Within PBE, L12 TiZn3 is found to have a mean atomic volume of 15.1 Å^3/atom. When it is measured, the volume is 15.20 Å³/atom (diffraction).
Within PBEsol, B2 cobalt aluminide (Pm-3m) (at 3 GPa) is found to have a mean atomic volume of 11.1 Å^3/atom.
Within PBE, gallium phosphide is found to have a mean atomic volume of 21.3 Å^3/atom. In the lab, it shows a volume of 20.24 Å³/atom (diffraction).
Within PBEsol, GaAlP2 (R3m) is found to have a mean atomic volume of 20.3 Å^3/atom.
Al (Fm-3m) (+1% biaxial strain in the (110) plane) was studied in PBEsol (remark: doubtful: the k-mesh, or the interpolation on it, may be too coarse), where its mean atomic volume equals 16.4 Å^3/atom. When unstrained Al (Fm-3m) is measured, the volume is 16.60 Å³/atom (diffraction).
Within MACE-MPA-0 (machine-learned potential), aluminum arsenide (at 8 GPa) is found to have a mean atomic volume of 21.6 Å^3/atom. Measurements on AlAs (F-43m) at ambient pressure find a volume of 22.67 Å³/atom (diffraction).
Within PBEsol, BaAgAs (P6_3/mmc) is found to have a mean atomic volume of 26.7 Å^3/atom. When it is measured, the volume is 27.32 Å³/atom (diffraction).
Within PBEsol, β-lead fluoride is found to have a mean atomic volume of 17.1 Å^3/atom. Experimentally, it has a volume of 18.02 Å³/atom (diffraction).
D022 tantalum trialuminide (I4/mmm) was studied in PBE, where its mean atomic volume equals 15.9 Å^3/atom. When it is measured, the volume is 15.75 Å³/atom (293 K, diffraction).
cubic Laves phase YPt2 was studied in PBEsol, where its mean atomic volume equals 18.3 Å^3/atom. Measurements on it find a volume of 18.12 Å³/atom (diffraction).
AlBN2 (P3m1) (-0.75% uniaxial strain along [1-100]) was studied in PET-OMat-S (machine-learned potential), where its mean atomic volume equals 8.3 Å^3/atom.
TaIrCo2 (P4/mmm) was studied in SevenNet-l3i5 (machine-learned potential), where its mean atomic volume equals 13.3 Å^3/atom.
Within r²SCAN, RhPtNiAl3 (P4mm) is found to have a mean atomic volume of 13.1 Å^3/atom.
ceria (CeO2) (-1.5% biaxial strain in the (001) plane) was studied in r²SCAN, where its mean atomic volume equals 13.1 Å^3/atom. When unstrained CeO2 (Fm-3m) is measured, the volume is 13.18 Å³/atom (298 K, diffraction).
LaNiBN (P4/nmm) was studied in PET-OMat-S (machine-learned potential), where its mean atomic volume equals 13.1 Å^3/atom. In the lab, LaNiBN (P4/nmm) shows a volume of 13.29 Å³/atom (diffraction).
Mo3Au (Fm-3m) was studied in PBE, where its mean atomic volume equals 16.4 Å^3/atom.
Within PET-OMAD-S (machine-learned potential), Sr2MoWO8 (I-4) is found to have a mean atomic volume of 14.4 Å^3/atom.
ScAl2N3 (P3m1) was studied in LDA, where its mean atomic volume equals 11.4 Å^3/atom.
niobium was studied in r²SCAN, where its mean atomic volume equals 18.0 Å^3/atom. As measured, Nb (Im-3m) has a volume of 18.56 Å³/atom (diffraction).
Hg4Se3S (P-43m) was studied in Stillinger-Weber (force field), where its mean atomic volume equals 27.4 Å^3/atom.
bcc rubidium (at 2 GPa) was studied in r²SCAN, where its mean atomic volume equals 64.6 Å^3/atom. As measured, Rb (Im-3m) at ambient pressure has a volume of 88.14 Å³/atom (77 K, diffraction).
GaScN2 (P3m1) was studied in vdW-DF-cx, where its mean atomic volume equals 12.9 Å^3/atom.
Within PET-MAD-S 1.6 (machine-learned potential), zinc-blende BP (F-43m) (-1.5% uniaxial strain along [110]) is found to have a mean atomic volume of 11.6 Å^3/atom. Experimentally, unstrained BP (F-43m) has a volume of 11.77 Å³/atom (diffraction).
Within PBE, α-tin (Fd-3m) is found to have a mean atomic volume of 36.9 Å^3/atom. Experiment gives Sn (Fd-3m) a volume of 34.19 Å³/atom (diffraction).
rock-salt silicon carbide was studied in r²SCAN, where its mean atomic volume equals 8.2 Å^3/atom. Measurements on SiC (51-layer polytype, R3m) find a volume of 10.34 Å³/atom (diffraction).
MoSi2-type Ti2Pd (I4/mmm) (-0.75% biaxial strain in the (001) plane) was studied in MEAM (force field) (remark: doubtful: it relaxed to a cell whose proportions differ from the given one's by over 8%), where its mean atomic volume equals 16.0 Å^3/atom. In experiments on unstrained Ti2Pd (I4/mmm), the volume is 16.00 Å³/atom (diffraction).
quartz (silica) (P3_121) was studied in PET-OMAD-S (machine-learned potential), where its mean atomic volume equals 12.9 Å^3/atom. Experimentally, it has a volume of 12.56 Å³/atom (diffraction).
Within PBEsol, hcp lanthanum is found to have a mean atomic volume of 34.5 Å^3/atom. When La (Fm-3m) is measured, the volume is 37.30 Å³/atom (diffraction).
LuTiN2 (P4/mmm) was studied in PET-OMAD-S (machine-learned potential), where its mean atomic volume equals 10.9 Å^3/atom.
NbRu2Al (P4/mmm) was studied in PBEsol, where its mean atomic volume equals 14.3 Å^3/atom. As measured, NbRu2Al (Fm-3m) has a volume of 14.43 Å³/atom (diffraction).
Within PBEsol+D3, CaMgS2 (P4/mmm) is found to have a mean atomic volume of 19.9 Å^3/atom.
Within PBEsol, TaReMoP3 (P-6) is found to have a mean atomic volume of 14.4 Å^3/atom.